First-principles data

| Crystal | Symmetry | System | Method | Remark | Result | experiment |
|---|---|---|---|---|---|---|
| β-SrCN2 | - | -0.8% biaxial strain parallel to (0001) | DFT-PBEsol | - | CBM effective mass 0.58 m₀ | - |
| stishovite (SiO2) | - | - | revPBE | - | mean atomic volume 8 Å3/atom | volume = 7.75 Å³/atom (diffraction) |
| ordered In0.5Ga0.5N | R-3m | -1% biaxial strain parallel to (0001) | DFT-PBEsol | - | arithmetic mean of the Voigt and Reuss shear moduli 109.7 GPa; Young's modulus E in the Hill approximation 281.0 GPa; C11 369.2 GPa; C12 167.7 GPa; C13 104.3 GPa | - |
| zinc-blende InP | F-43m | - | hybrid DFT (HSE06) | - | calculated energy gap 1.5 eV | band gap = 1.34 eV (zinc blende, 300 K) |
| ruthenium phosphide RuP2 | Immm | - | DFT-PBE | - | mean atomic volume 15 Å3/atom | RuP2 (Pnnm): volume = 14.42 Å³/atom (diffraction) |
| Pb2SnS2Se | I4/mmm | - | PET-OMat-S (machine-learned potential) | - | lowest Γ-point phonon frequency excluding acoustic modes (imaginary reported as negative) -38.10 1/cm | - |
| half-Heusler TiPtGe | F-43m | - | DFT-PBEsol | without LO-TO splitting | highest Γ-point phonon frequency 248 1/cm | - |
| GeSiC2 | P-4m2 | +1% biaxial strain in the (100) plane | DFT-PBEsol | - | mean atomic volume 11 Å3/atom | - |